formula; space group; case; method; remark; result; expt.
cristobalite-type BO₄P; -; -; r2SCAN; -; "electron Fröhlich coupling constant α 1.43; electron Fröhlich polaron binding energy E_pol 195.4 meV; high-frequency dielectric constant ε∞ used in the polaron model 2.53; static dielectric constant used in the polaron calculation 4.8; mean LO-phonon energy ELO 134 meV"; -
ThPt; Cmcm; (111) surface; PBE; -; surface energy γ 1.04 J m-2; -
PdAl12; Cmmm; compare: mixture; RPBE; -; "RPBE equilibrium volume 17.14 Å³ per atom; RPBE formation energy -0.116 eV atom⁻¹"; -
Sr₂MnFeO₆ (strontium manganese iron oxide); P6̄m2; -; r2SCAN+U; -; average volume per atom 11.9 Å³ per atom; -
Ge in Si(001) in the presence of Br (Δμ = −0.7 eV); -; -; r2SCAN; -; "surface energy γ 1.05 J m-2; clearing potential Δμ_clear -1.07 eV; distance in Δμ to the closest phase boundary 0.36 eV"; -
BiGeScTe₄; P2₁/m; -; r2SCAN+rVV10; -; net magnetization 0.00 μ_B/atom; -
⅔ H + ⅓ SH on Si(111) at +1% strain; -; -; LDA; -; "E_graft -0.159 eV per site; ionisation potential Ip 4.92 eV; electron affinity χ 4.51 eV"; -
chalcopyrite-type P₂SiZn(110) slab; -; -; r2SCAN+rVV10; -; "IP from the functional used for the slab 5.64 eV; EA (slab functional) 4.14 eV"; -
CuAlSnSe₄ (copper aluminum tin selenide); I4̄; (100) surface plane, against: TiO2; r2SCAN+rVV10; -; "semilocal ionization energy 5.97 eV; electron affinity (semilocal DFT) 5.05 eV; barrier for electrons from rutile TiO2 without a hybrid 0.29 eV; barrier for holes from rutile TiO2 without a hybrid -1.59 eV; limiting barrier from rutile TiO2 without a hybrid -1.59 eV"; -
Ca₃Sb₂ (calcium antimonide); Pnma; -; HSE06; -; calculated electronic band gap 1.32 eV; -
ClCs₃I₂; P3̄m1; -; r2SCAN+rVV10; -; "mass density 4.42 g/cm3; decomposition energy (negative if stable) 38 meV/atom; atomization energy per atom 3.04 eV atom⁻¹"; -
CsYZnSe3; Cmcm; no spin; r2SCAN+rVV10; -; average volume per atom 29.6 Å³ per atom; CsYZnSe3 (Cmcm): volume = 29.82 Å³/atom (153 K, diffraction)
TlYO2Br2; P21/m; -; r2SCAN+rVV10; -; decomposition energy (negative if stable) 69 meV/atom; -
2H-PbI2; P-3m1; -; r2SCAN+rVV10; -; "mass density 6.03 g/cm3; decomposition energy (negative if stable) -732 meV/atom; atomization energy per atom 2.74 eV atom⁻¹"; density = 6160 kg/m³ (hexagonal, 298 K), cohesive energy = 1.97 eV per atom
Pd₄P (palladium phosphide); P4̄2₁c; (112) surface plane; RPBE; -; E_ads(dissociated CH₄, adjacent fragments, RPBE) 0.76 eV; -
NbRuAs (niobium ruthenium arsenide); Pnma; (210) surface plane; PET-MAD, on structures that it relaxed and DFT didn't; on (210), nearest to Nb and Ru; "energy barrier for dissociating gaseous N₂ on the surface from a machine learning force field (MLFF), with structures optimised by the same model 0.86 eV; ΔE‡(N₂* dissociation, MLIP//MLIP) 1.58 eV; transition-state energy for N₂ dissociation (MLIP energies and geometries) 0.86 eV"; -